GGA-PBE run on La7Ni3 (space group P63mc) finished: average volume per atom = 28.7 A^3/atom [experiment: volume = 28.83 Å³/atom (diffraction)]
RPBE run on Ca2ScMnBi4 (space group P-4m2) finished: average volume per atom = 30.6 A^3/atom